| Crystal | Space group | System | Functional | Calculated band gap Eg [eV] | measured |
|---|---|---|---|---|---|
| Ga2Te3 | No. 109 | - | HSE06 hybrid DFT | 1.73 | Ga2Te3 (sphalerite, F-43m): band gap = 1.35 eV (298 K) |
| GaIn2P2Sb | No. 119 | under 2 GPa pressure | GW (G0W0 from HSE06) | 1.11 | - |
| IrCdRbBr4Cl2 | No. 5 | (100) plane strained biaxially by +1.2% | HSE06 hybrid DFT | 3.33 | - |
| InZnBa2 | No. 225 | - | r2SCAN meta-GGA | 0.00 | - |
| Ag2ZnSiS4 | Pc | -2% uniaxial strain along [001] | r2SCAN meta-GGA | 2.26 | unstrained Ag2ZnSiS4 (Pc): optical gap = 3.28 eV (at an unstated temperature, by diffuse reflectance spectroscopy) |
| zircon-type LuPO4 | No. 141 | - | optB88-vdW | 6.13 | band gap = 8.3 eV |
| NiZrGe half-Heusler | - | (001) plane strained biaxially by -1.5% | LDA (VWN) | 0.66 | - |
| Ir4Se3SF4 | No. 160 | - | HSE06+D3 | 2.38 | - |
| Pb6S3Se2Te | No. 12 | - | CAM-B3LYP | 3.34 | - |
| InCuZr | No. 186 | using the ZrAuIn cell parameters | DFT (PBEsol) | 0.00 | - |
| defect chalcopyrite In2ZnSe4 | - | - | r2SCAN+D3(BJ) | 1.52 | band gap = 1.82 eV (defect chalcopyrite, photoelectric) |
| CdI2-type NiO2 | - | +1.5% [1-100] uniaxial strain, lateral dimensions fixed | DSH | 2.42 | - |
| InYO2S | No. 99 | - | DSH | 3.94 | - |
| SrMg3S4 | Cmmm | - | r2SCAN meta-GGA | 2.85 | - |
| GaSiCN | No. 156 | using the AlSiCN cell parameters | HSE06 hybrid DFT | 4.36 | - |
| TaZrScO6 | No. 102 | - | HSE06 hybrid DFT | 4.93 | - |